Formula	Space group	Functional	Remark	Bulk modulus K [GPa]	experimental value
Li2B4O7	I41cd	PBE0	-	42	-
PtAs<sub>2</sub>	#205	r2SCAN+D4	-	158	bulk modulus = 224 GPa (cubic pyrite, powder, synchrotron X-ray diffraction in diamond anvil cell)
tetragonal Pb<sub>2</sub>CsBr<sub>5</sub>	-	vdW-DF3-opt2, Reuss's bound, as under hydrostatic pressure	-	17	bulk modulus = 11.5 GPa (tetragonal layered, high-pressure diffraction)
cubic V<sub>3</sub>Si	-	optB88-vdW	-	197	bulk modulus = 177 GPa
jamesonite (FePb<sub>4</sub>Sb<sub>6</sub>S<sub>14</sub>)	-	PBE+U	it relaxed far from the starting structure	24	-
thenardite-type Cd<sub>2</sub>SiO<sub>4</sub>	-	PBE+D3, Reuss's bound, as under hydrostatic pressure	-	111	bulk modulus = 119.2 GPa (single crystal, 298 K, single-crystal X-ray diffraction in a diamond-anvil cell to 9.51 GPa)
Ru<sub>3</sub>Ba<sub>4</sub>O<sub>10</sub>	#64	RPBE	-	85	bulk modulus = 113.3 GPa (X-ray diffraction to 5.4 GPa)
Cr	#229	MS2	-	155	bulk modulus = 160 GPa (298 K)